Computed values

| compound | symmetry | method | result | experimental value |
|---|---|---|---|---|
| ferroelectric tin thiohypodiphosphate | - | optB88-vdW | lattice parameter along the a axis 6.630 Å; lattice parameter b 7.512 Å; lattice parameter c 11.401 Å; β 124.09 ° | a = 9.378, b = 7.488, c = 6.513 Å (ferroelectric monoclinic Pn, Pn setting, x-ray diffraction, on the paper's own axes) |
| CrF3 (chromium(III) fluoride) | #167 | r²SCAN+D4 | lattice parameter along the a axis 4.894 Å; lattice parameter c 13.259 Å | a = 4.989, c = 13.219 Å (VF3 type) |
| Ag2KS4Sb | #121 | HSE06+D3 | lattice parameter along the a axis 6.829 Å; lattice parameter c 8.206 Å | a = 6.886, c = 8.438 Å (crystal structure determination) |
| 1T-hafnium ditelluride | #164 | DFT (PBEsol) | lattice parameter along the a axis 3.877 Å; lattice parameter c 6.635 Å | a = 3.949, c = 6.651 Å (octahedral coordination) |
| Cd2Sb2Sr | #164 | LAK | lattice parameter along the a axis 4.854 Å; lattice parameter c 8.038 Å | a = 4.709, c = 7.822 Å (diffraction) |
| CeRu2Si2 | #139 | vdW-DF-cx | lattice parameter along the a axis 4.169 Å; lattice parameter c 9.605 Å | a = 4.185, c = 9.794 Å (diffraction) |
| B11 AgZr | - | r2SCAN meta-GGA | lattice parameter along the a axis 3.480 Å; lattice parameter c 6.607 Å | a = 3.468, c = 6.603 Å (diffraction) |
| grossular (Al2Ca3O12Si3) | - | BLYP | lattice parameter along the a axis 12.045 Å | a = 11.851 Å (grossular, synthetic end member) |